Task: estimate the PET-MAD-S 1.6 (machine-learned potential) result for ordered Mg₀.₅Zn₀.₅Se in Cm, monoclinic.
Answer: V/N 25 Å3/atom

Task: estimate the PBE result for ordered PbTe₀.₅S₀.₅ in R3̄m, rhombohedral (under biaxial strain of +3% in the (0001) plane, other dimensions fixed) (remark: without LO-TO splitting).
Answer: top zone-centre optical mode 146 cm^-1

Task: estimate the MACE-MPA-0 (machine-learned potential) result for wurtzite MgS in P63mc (started as wurtzite).
Answer: θD from elastic constants 362.2 K

Q: What does r²SCAN give for Li₅AgCl₆ in P3̄m1, trigonal?
A: The direction-averaged hole mass mh (harmonic mean) is 3.617 m_0.

Task: estimate the PBEsol result for Sr₂ZrRuO₆ in C2/m, monoclinic (uniaxial [100] strain of +1.5%, laterally clamped).
Answer: average nearest-neighbor distance ⟨dNN⟩ 2.105 angstrom, smallest first-neighbour distance of ruthenium 1.979 angstrom and maximum first-shell Ru–neighbour separation r_max 1.988 angstrom

Q: What does GW (G₀W₀@PBE) give for ordered KBr₀.₅I₀.₅ in P4/mmm, tetragonal?
A: The computed direct band gap is 5.295 eV.

Q: What does PBE give for a 2D slab of BiSbSeTe₂ (in the unit cell of InSbSeTe₂) (remark: doubtful)?
A: The VBM depth below vacuum is 5.1 eV.

Task: estimate the PBE+U result for Rb₂K₂V₅O₁₂ in P3̄m1, trigonal.
Answer: computed band gap on the k-point mesh, which may exceed the true gap (0 if below 0.1 eV) 0.38 eV

Q: What does PBE give for ordered Zn₃Ga₀.₅Al₁.₅O₆ in Cm, monoclinic?
A: The electron effective mass m* is 0.25 m_0.

Task: estimate the PBE result for α-cristobalite SiO₂ in P4₁2₁2, tetragonal (sheared by +2.25% between the [110] and [001] axes) (remark: without LO-TO splitting).
Answer: top zone-centre optical mode 1130 cm^-1
When unstrained SiO2 (P41212) is measured, the highest zone-centre phonon is 1196 cm⁻¹ (powder, infrared spectroscopy).

Task: estimate the PBE result for zinc-blende InAs in F-43m (+2.25% biaxial strain in the (110) plane) (remark: without LO-TO splitting).
Answer: top zone-centre optical mode 196 cm^-1
In the lab, unstrained InAs (F-43m) shows a highest zone-centre phonon of 216.3 cm⁻¹ (Raman line scan).

Q: What does PBEsol give for ordered Hf₀.₅Zr₀.₅N in P3̄m1, trigonal?
A: The density of electronic states g(E) within roughly 0.4 eV on either side of the Fermi level is 0.256 states/eV per atom and the total energy with respect to the P6̄m2 configuration with 25% unlike-atom pairs is -0.012 meV atom⁻¹.